Calculated properties

Formula, Space group, Case, Functional, Remark, Result, lab value
KBiTi2O6, P4/mmm, -, PBE, -, calculated density 6.008 g/cm3; nearest-neighbor distance averaged over all atoms 2.113 Å; a 3.941 Å; cell length c 7.825 Å; Bi-site bond length averaged over the 12 nearest neighbours 2.704 Å, "K0.5Bi0.5TiO3 (alloy, tetragonal, P4mm): density = 5.77 g/cm³ (ceramic, 298 K, X-ray density, powder XRD Rietveld)"
NbWV2Si4, "Pmm2, #25", with the lattice vectors of NbZrV2Si4, PBE, -, density of states N(E) averaged over approximately E_F ± 0.2 eV 0.724 states/eV per atom, -
Al4P3As, "Amm2, #38", -, PBE, -, hole conductivity effective mass (directional harmonic mean) 0.327 m_0, -
CuAs2, Pnnm, -, LDA, -, E_form 0.14 eV/atom, -
TaNbP2, "Imm2, #44", uniaxially strained by +0.5% along [010], MACE-MPA-0 (machine-learned potential), -, E_strain 0.358 meV atom⁻¹; tension-positive uniaxial stress 1.481 GPa, -
MgZnF4, Cmmm, -, AM05, -, effective mass of electrons 0.50 m_0, -
BiSb3Se4Te2, "Pm, #6", ε_biax = +3% in the (001) plane, PBE+D3, -, volume per atom 30.8 A^3/atom, -
defect chalcopyrite zinc indium selenide, -, -, PBEsol, doubtful, static dielectric constant κ 11.6, -
PdTiSi2, "Pmn2_1, #31", -, PBEsol, -, calculated density 5.774 g/cm3; nearest-neighbor distance averaged over all atoms 2.519 Å; a 3.451 Å; length of lattice vector b 5.515 Å; cell length c 6.360 Å; Ti-site bond length averaged over the 10 nearest neighbours 2.703 Å, -
CoV2S2Se2, "Cm, #8", -, WC, -, calculated E_g 0.00 eV, -
TaW3S7Se, P3m1, -, r²SCAN, -, density of states N(E) averaged over approximately E_F ± 0.4 eV 0.170 states/eV per atom, -
Hf2ZrTiO8, "Pmm2, #25", -, LDA, -, a 3.494 Å; length of lattice vector b 6.995 Å; cell length c 5.083 Å; calculated density 8.342 g/cm3; nearest-neighbor distance averaged over all atoms 1.990 Å, -
TiTeSe4, "Cmmm, #65", external pressure of 1.5 GPa, optB86b-vdW, -, density of states N(E) averaged over approximately E_F ± 0.2 eV 0.304 states/eV per atom, -
Ga6Te3Se2S, -, sheet, r2SCAN+D3(BJ), doubtful, IP 5.84 eV, -
Zr2Se3Te, -, sheet, PBEsol, -, IP 5.72 eV, -
AuO2 (gold dioxide), "Fm-3m, #225", -, WC, -, density of states N(E) averaged over approximately E_F ± 0.2 eV 0.829 states/eV per atom; average Fermi velocity 3.232 10⁵ m/s, -
SnSiO4, Cmmm, -, BLYP, -, volume per atom 10.7 A^3/atom, -
Mn2NiAgAl4, Pmmm, -, r²SCAN, -, net spin moment 0.70 μ_B/atom, -
hcp Mg, P63/mmc, -, rSCAN, doubtful, density of states N(E) averaged over approximately E_F ± 0.2 eV 0.344 states/eV per atom, -
VFeCoNi, Pmmm, -, SevenNet-0 (machine-learned potential), -, E_form -0.15 eV/atom, -
GaSb (gallium(III) antimonide), "Immm, #71", -, PBEsol, -, calculated density 6.993 g/cm3; nearest-neighbor distance averaged over all atoms 2.835 Å; a 3.165 Å; length of lattice vector b 5.068 Å; cell length c 5.669 Å; d_min(Ga–any atom) 2.835 Å, "GaSb (zincblende, F-43m): density = 5610 kg/m³ (298 K)"
Na2LiSc3S6, "P2/m, #10", -, PBE, -, calculated density 2.823 g/cm3; nearest-neighbor distance averaged over all atoms 2.556 Å; a 6.399 Å; length of lattice vector b 3.806 Å; cell length c 9.192 Å; lattice parameter β (conventional cell) 92.51 degrees, -
fcc hafnium metal, -, -, PET-OMat-S (machine-learned potential), -, volume per atom 22.4 A^3/atom, Hf (P63/mmc): volume = 22.35 Å³/atom (diffraction)
InAl2P3, "P3m1, #156", -, GW (G₀W₀@LDA), -, calculated E_g 1.82 eV, -
CsNbWO6, "Imma, #74", ε_biax = +3% in the (100) plane, LDA, -, effective mass of electrons 0.77 m_0, -
BiSb (bismuth antimonide), "R3m, #160", -, PBE, -, volume per atom 34.4 A^3/atom, -
2H-germanium, -, ε_biax = +3.6% in the (0001) plane, PBEsol, -, E_strain 28.25 meV atom⁻¹; mean in-plane stress (negative in compression) 5.139 GPa, -
MoAl, "Cmmm, #65", -, PET-OMAD-S (machine-learned potential), -, lowest Γ-point phonon frequency excluding acoustic modes (imaginary reported as negative) 85.03 cm-1, -
thortveitite-type scandium pyrosilicate, -, -, r²SCAN, -, volume per atom 11.5 A^3/atom, volume = 11.47 Å³/atom (diffraction)
NiBr2 (nickel dibromide), -, sheet, PBEsol, -, IP 5.75 eV, -
Zn2TiGeO6, "R3, #146", -, PBE, -, calculated density 5.487 g/cm3; nearest-neighbor distance averaged over all atoms 1.920 Å; a 5.094 Å; cell length c 14.03 Å; Ti-site bond length averaged over the 6 nearest neighbours 1.991 Å, -
SnSi3O8, "Cmmm, #65", uniaxially strained by -1.2% along [100], rigid-ion Morse (force field), -, volume per atom 9.1 A^3/atom, -